Calculated properties

r²SCAN gives rhombohedral Bi (R-3m) an elastic shear modulus of 13 GPa and a modulus of elasticity of 34 GPa. In experiments on Bi (R-3m), the shear modulus is 12 GPa and the Young's modulus is 31.9 GPa (isotropic).

r2SCAN+rVV10 gives Tl4V2O7 (P-3m1) a mean atomic volume of 17.7 Å3/atom. In experiments on Tl4V2O7 (P-3m1), the volume is 18.17 Å³/atom (293 K, diffraction).

r²SCAN gives Pt3Ag2 (R-3m) a formation energy with respect to competing phases of 52 meV per atom, a cohesive energy per atom of 4.57 eV atom⁻¹ and a density of states at the Fermi energy of 0.87 per eV per atom.

HSEsol gives CaMg3Cd8Te12 (P1) a theoretical band gap including spin-orbit coupling of 1.79 eV, a crystallographic density Dx of 5.11 g/cm3 and a formation energy with respect to competing phases of 37 meV per atom.

r²SCAN gives neutral V_N in HoTaN2 (Pnma) (N-rich chemical potentials) an E_form of 3.49 eV.

r²SCAN gives In28Ga3AsO48 (P-1) a formation energy per atom of -1.82 eV atom⁻¹.

r²SCAN gives ScZr5N4 (C2/m) (anion: N) a hydrolysis reaction energy ΔE for NH3 generation of -3.12 eV per H₂O.

r2SCAN+rVV10 gives CrB-type NbB a mean atomic volume of 11.4 Å3/atom. Measurements on it find a volume of 11.39 Å³/atom (diffraction).

r2SCAN+rVV10 predicts that Y6SbSe4 (Cmcm) has an elastic shear modulus of 39 GPa and a modulus of elasticity of 100 GPa.

r²SCAN predicts that CuSbS2 (Pnma) has a mean atomic volume of 22.3 Å3/atom. When CuSbS2 (Pnma) is measured, the volume is 20.70 Å³/atom (diffraction).

r2SCAN+rVV10 predicts that trigonal BaSi2 (P-3m1) has a bulk modulus of 57 GPa. In experiments on BaSi2 (Pnma), the bulk modulus is 27.94 GPa (powder, high-pressure X-ray diffraction).

HSEsol predicts that Sn3GeO5 (P2_1) has a theoretical direct gap Eg^dir of 2.53 eV, a theoretical band gap including spin-orbit coupling of 2.16 eV, a crystallographic density Dx of 5.90 g/cm3 and a formation energy with respect to competing phases of 104 meV per atom.